First-principles data

According to HSE06, C40 VSi2 in P6422 has a lattice constant a of 4.515 Å and a lattice constant c of 6.317 Å. Measurements on VSi2 (P6422) find a = 4.572, c = 6.373 Å (C40).

According to revPBE+D3, fergusonite samarium niobate has a lattice constant a of 7.234 Å, a lattice constant b of 11.235 Å, a lattice constant c of 5.167 Å and a cell angle β of 131.95 degrees. Experimentally, it has b = 11.18 Å (powder XRD, on the paper's own axes).

According to HSE06, tetragonal SrC2 in I4/mmm has a lattice constant a of 4.110 Å. Measurements on it find a = 4.11 Å.

According to vdW-DF3-opt2, Nb5Ga3 in I4/mcm has a lattice constant a of 10.294 Å and a lattice constant c of 5.046 Å. In experiments on it, a = 10.306, c = 5.07 Å (W5Si3 type).